Computed values

FeCoB in Ima2, ε_biax = -0.75% in the (001) plane; DFT-PBEsol; density of states within about 0.2 eV of the Fermi level 0.732 states/eV per atom; spin polarisation near the Fermi level -23.34 %; largest spin moment on one atom 1.874 μB; energy relative to the unstrained cell 1.442 meV/atom; mean in-plane stress, positive in tension -3.548 GPa
Sc2AlSb3 in P-6m2; optB88-vdW; volume 25.8 Å³/atom
PbSi4C5 in R3m, ε_biax = -3.6% in the (0001) plane; DFT-PBE; lattice constant a 3.102 Å; lattice constant c 40.37 Å; density 5.622 g/cm³; mean distance to the nearest neighbour 1.900 Å; shortest distance from C to its first shell of neighbours 1.826 Å; longest distance from C to its first shell of neighbours 1.903 Å
LiTaO3 in R-3c; PET-MAD-S 1.6 (machine-learned potential); volume 10.6 Å³/atom; vs experiment: LiTaO3 (R3c): volume 10.57 Å³/atom (293 K, diffraction)
NiO in R-3m, +3% biaxial strain in the (11-20) plane; WC (remark: doubtful); mean electron effective mass 0.98 m_e
InGaS3 in R3c, +1.6% biaxial strain in the (0001) plane, other dimensions held; DFT-PBE; energy relative to the unstrained cell 5.595 meV/atom; mean in-plane stress, positive in tension 2.685 GPa
ordered Mg0.75Zn0.25O in Cmmm; DFT-PBEsol; calculated band gap 3.36 eV
KLaSn2O6 in P4/mmm; PBEsol+U; bulk modulus 157 GPa